Formula	Space group	Case	Method	Remark	Result	measured
1T-NiTe$_2$	-	-	optB88-vdW	-	volume 23.6 Å³ per atom	volume 22.94 Å³/atom (diffraction)
TiSi6C7	R3m	-0.75% biaxial strain in the (0001) plane	DFT-PBEsol	-	unit cell dimension a 3.081 Å; lattice parameter c 53.96 Å; density 3.375 g/cm^3; average nearest-neighbor distance 1.889 Å; shortest Ti–neighbor distance in the first coordination shell 1.971 Å; first-shell Ti bond distance (max.) 2.056 Å	-
BiSbSe2	P3m1	-	LAK	doubtful: it includes the strain energy of another functional's geometry	formation energy from the elements -0.14 eV/atom	-
Ge8SSe4Te3	Pm	+4.5% uniaxial strain along [010]	rev-vdW-DF2	-	CBM effective mass 0.41 m_e	-
ordered Zr$_{0.5}$Ti$_{0.5}$N	R-3m	under 5 GPa	PET-OMat-S (machine-learned potential)	-	volume 10.7 Å³ per atom	-
Sb$_2$Ge$_2$S$_5$	-	two-dimensional crystal	DFT-r2SCAN	-	EA 4.84 eV	-
tantalum molybdenum telluride (TaMoTe$_4$)	Pm	-	rev-vdW-DF2	-	electronic DOS in a window of about ±0.2 eV centered on the Fermi energy 0.586 states/eV per atom	-
ZrTi$_2$Si$_2$Ge	Cmmm	+1.5% strain along the [100] axis, no transverse cell relaxation	DFT-PBE	-	electronic DOS in a window of about ±0.2 eV centered on the Fermi energy 0.574 states/eV per atom; E$_{strain}$ 1.881 meV atom⁻¹; σ (uniaxial, tension positive) 3.039 GPa	-
Sc2InAl2N5	R-3m	-2.4% biaxial strain in the (11-20) plane	DFT-PBE	doubtful	CBM effective mass 0.42 m_e	-
ordered Hf$_{0.5}$Zr$_{0.5}$S$_2$	-	two-dimensional crystal	DFT-r2SCAN	-	EA 5.18 eV	-
hafnium nitride (HfN)	P6$_3$mc	-	DFT-PBEsol	-	density 11.12 g/cm^3; average nearest-neighbor distance 2.097 Å; unit cell dimension a 3.454 Å; lattice parameter c 5.564 Å; min. NN distance for Hf 2.097 Å	HfN (cubic, Fm-3m): density 13.9 g/cm³
hafnium tungsten nitride (HfWN$_2$)	P-6m2	-	DFT-PBE	-	electronic DOS in a window of about ±0.2 eV centered on the Fermi energy 0.316 states/eV per atom; ⟨v$_F$⟩ 2.813 10⁵ m/s	-
ordered GaP$_{0.5}$As$_{0.5}$	P-4m2	[110]–[001] shear strain: +0.75%	DFT-PBE	-	lowest optical phonon frequency at Γ (imaginary shown as negative) 70.05 cm⁻¹	-
barium tin hafnium oxide (BaSnHf$_2$O$_6$)	I-42m	-	DFT-PBE	-	density 8.198 g/cm^3; average nearest-neighbor distance 2.222 Å; unit cell dimension a 5.855 Å; lattice parameter c 8.379 Å; avg. NN distance at the Sn site (12 neighbors) 2.942 Å	-
GaAl$_6$BP$_8$	P-42m	-	PET-OMAD-S (machine-learned potential)	-	volume 19.1 Å³ per atom	-
ordered CdTe$_{0.25}$S$_{0.75}$	P-43m	+0.8% uniaxial deformation along [111]	DFT-PBE	-	harmonic average of the effective mass of holes over crystal directions 0.235 m_e	-
TiGe3O8	C2/m	on the lattice of SnGe3O8	rev-vdW-DF2	-	harmonic average of the effective mass of holes over crystal directions 1.585 m_e	-
yttrium manganese iron oxide (Y$_2$MnFeO$_6$)	P-6m2	under 16 GPa	DFT-PBEsol	not the ground state	electronic DOS in a window of about ±0.2 eV centered on the Fermi energy 0.442 states/eV per atom; DOS spin polarization near E$_F$ -56.52 %; largest on-site spin moment 2.945 μ_B	-
magnesium tantalum niobium oxide (MgTaNbO$_6$)	P-42$_1$m	-2.4% uniaxial deformation along [001]	MACE-MPA-0 (machine-learned potential)	-	E$_{strain}$ 6.982 meV atom⁻¹; σ (uniaxial, tension positive) -7.961 GPa	-
yttrium gallium aluminum nitride (YGa$_2$AlN$_4$)	Pm	(001) biaxial strain, ε = +1.6%	PET-OMAD-S (machine-learned potential)	-	volume 12.8 Å³ per atom	-
GeBiGaS4	I-4m2	at 1.5 GPa	DFT-PBE	-	electronic DOS in a window of about ±0.2 eV centered on the Fermi energy 0.117 states/eV per atom	-
Mg3Pd3As4	P-43m	-	DFT-PBEsol	-	volume 20.9 Å³ per atom	-
Sr2PtTeO6	C2/m	-	SevenNet-l3i5 (machine-learned potential)	-	formation energy from the elements -1.65 eV/atom	-
ordered Rb$_{0.5}$K$_{0.5}$LaSe$_2$	C2/m	-	rev-vdW-DF2	doubtful: it includes the strain energy of another functional's geometry	formation energy from the elements -1.84 eV/atom	-
GaAl3Sb4	P-4m2	-	DFT (LDA)	-	Hill-averaged shear modulus G$_H$ 30.54 GPa; Young's modulus (Voigt–Reuss–Hill average) 77.58 GPa; elastic modulus C$_{11}$ 103.0 GPa; elastic modulus C$_{12}$ 23.93 GPa; elastic modulus C$_{13}$ 42.09 GPa	-
ordered In$_{0.25}$Ga$_{0.75}$N	P3m1	-3% strain along the [0001] axis, no transverse cell relaxation	DFT-PBEsol	-	harmonic average of the effective mass of holes over crystal directions 0.457 m_e; E$_{strain}$ 13.39 meV atom⁻¹; σ (uniaxial, tension positive) -10.91 GPa	-
HfSSe	P3m1	+1% biaxial (0001) strain at constant perpendicular cell length	MACE-MPA-0+D3(BJ) (machine-learned potential)	-	lowest optical phonon frequency at Γ (imaginary shown as negative) 123.6 cm⁻¹	-
Sn2GeSiO8	Cmmm	-	rigid-ion Morse (force field)	without LO-TO splitting	highest Γ-point phonon frequency 932 cm⁻¹	-
Ta4CN	P-3	-	PBE+rVV10L	doubtful: it includes the strain energy of another functional's geometry	energy difference ΔE with respect to the P31m ordered configuration -5.666 meV atom⁻¹	-
B$_6$N$_5$P	Cm	-	DFT-PBEsol	-	volume 6.8 Å³ per atom	-
Ag$_5$NiSn$_2$ intermetallic	Pmm2	[001]–[010] shear strain: +2.25%	DFT-PBE	-	electronic DOS in a window of about ±0.2 eV centered on the Fermi energy 0.345 states/eV per atom	-
rocksalt ScSb	-	-	revTPSS	-	incompressibility 70 GPa	bulk modulus 58 GPa